Simulation summary

Compound & Symmetry & Case & Theory & Remark & Result & measured \\
\hline
CuAuAl2Se4 & I-4 & at 4 GPa & HSE06 & - & calculated E$_g$^dir 2.003 eV & - \\
tetragonal As1 Br2 Ca3 Cl1 & P4/mmm & - & HSE06 & - & calculated E$_g$^dir 2.587 eV; hole effective mass m$_h$* harmonically averaged over directions 0.418 m₀ & - \\
tetragonal Be1 Mn1 S2 & I$\bar{4}$2d & at a pressure of 4.5 GPa & DSH & - & calculated E$_g$^dir 4.127 eV; largest local magnetic moment (spin contribution) 4.541 μB; 50th-percentile optical transition energy 9.421 eV & - \\
rhombohedral Pb6 S1 Se6 Sn1 & R3m & - & HSE06 & - & calculated E$_g$^dir 0.452 eV & - \\
orthorhombic silver copper sulfide & Cmcm & biaxially strained by -3% in the (001) plane & PBEsol+D3 & doubtful: it relaxed to a cell whose proportions differ from the given one's by over 8% & calculated E$_g$^dir 0.975 eV & unstrained AgCuS (room-temperature orthorhombic (beta), Cmc21): band gap 0.9 eV (optical diffuse reflectance) \\
C4H12F4O2Te2Sn2 & P-1 & - & HSE06+D3 & - & calculated E$_g$^dir 4.416 eV & - \\
monoclinic tin(IV) sulfide & P2$_1$/c & biaxially strained by -2% in the (100) plane & r2SCAN+D3(BJ) & - & calculated E$_g$^dir 2.179 eV & unstrained SnS2 (CdI2 type (C6), P-3m1): smallest direct gap 2.88 eV (direct transition, optical absorption) \\
hexagonal SrNiO3 & P63/mmc & +2.4% biaxial strain in the (11-20) plane & LDA & - & calculated E$_g$^dir 1.345 eV & - \\
GaAl4P4Bi & R3m & - & mTASK & doubtful: the gap is so narrow that the bands may be crossed or inverted & calculated E$_g$^dir 0.123 eV & - \\
Mg2HgZnSe4 & R3m & on the lattice of Mg2HgZnS4 & HSE06 & - & calculated E$_g$^dir 1.938 eV & - \\
monoclinic Ag1 Cu1 Ge1 S3 & Cm & biaxially strained by -1.5% in the (001) plane & HSEsol & - & calculated E$_g$^dir 0.667 eV & - \\
Ta3SBr7 & Cm & +3% uniaxial strain along [010], other dimensions held & HSE12 & - & calculated E$_g$^dir 1.873 eV; 50th-percentile optical transition energy 6.867 eV & - \\
orthorhombic Ca1 Pb1 Sr1 & Pnma & +3.6% shear deformation between [010] and [001] & r2SCANh & - & calculated E$_g$^dir 0.942 eV & - \\
C5H12N2S & P21/c & - & rVV10 & - & calculated E$_g$^dir 3.725 eV & - \\
orthorhombic Cs1 F7 Y2 & Cmmm & - & r²SCAN & - & calculated E$_g$^dir 7.610 eV & - \\
orthorhombic Ag2 K1 P1 Se4 & I222 & - & rSCAN & - & calculated E$_g$^dir 0.686 eV & - \\
Ba4AgGaO6 & Cmcm & at 20 GPa & HSE06 & - & calculated E$_g$^dir 3.262 eV & - \\
hexagonal Mg1 N2 W1 & P6$_3$/mmc & - & HSE06 & - & calculated E$_g$^dir 2.461 eV; hole effective mass m$_h$* harmonically averaged over directions 0.359 m₀ & - \\
monoclinic Au1 Bi1 Te1 & C2/c & biaxially strained by +2.4% in the (001) plane & PBEsol0 & - & calculated E$_g$^dir 1.375 eV; E(ε) − E(0) 8.373 meV per atom; average in-plane stress (tensile positive) 1.827 GPa & - \\
Ge2H6Zn & P21/c & - & optB88-vdW & - & calculated E$_g$^dir 2.900 eV & - \\
C10H8Br2Fe & P21 & at 1 GPa & HSE12s & - & calculated E$_g$^dir 5.526 eV & - \\
tetragonal Ge1 O8 Si1 Ti2 & I$\bar{4}$m2 & - & PBEsol & - & calculated E$_g$^dir 2.804 eV & - \\
monoclinic Bi1 In2 La1 Se4 & P2/m & - & PBE0 & - & calculated E$_g$^dir 1.586 eV; 50th-percentile optical transition energy 4.054 eV & - \\
cubic Al1 Ir1 Li1 V1 & F$\bar{4}$3m & using the LiTaIrAl cell parameters & HISS & - & calculated E$_g$^dir 1.222 eV & - \\
LiZn2GaS4 & I-42m & - & r²SCAN & - & calculated E$_g$^dir 3.119 eV & - \\
orthorhombic As4 B1 Ga4 Sb1 & Imm2 & - & evGW0@r2SCAN & - & calculated E$_g$^dir 0.758 eV & - \\
α-silicon nitride & - & +5.4% shear deformation between [0001] and [11$\bar{2}$0] & DD-r2SCANH & - & calculated E$_g$^dir 7.084 eV & unstrained Si3N4 (P31c): optical gap 5.6 eV (powder, diffuse reflectance edge) \\
Ti2FePdAs2 & I-42d & at 2.5 GPa & HSE06 & - & calculated E$_g$^dir 1.542 eV & - \\
tetragonal Ag1 Al1 Te4 Ti1 & I$\bar{4}$ & using the AgAlSnTe$_4$ cell parameters & PBEsol & - & calculated E$_g$^dir 0.963 eV & - \\
orthorhombic Ba3 O7 Ti2 & Imm2 & - & r2SCANh & - & calculated E$_g$^dir 3.461 eV & - \\
Ba4Hf3S10 & I4/mmm & +2.4% shear strain between [100] and [001] & PBEsol & - & calculated E$_g$^dir 0.859 eV & - \\
orthorhombic As1 Mg1 P1 & C222 & - & PBEsol & - & calculated E$_g$^dir 0.942 eV & - \\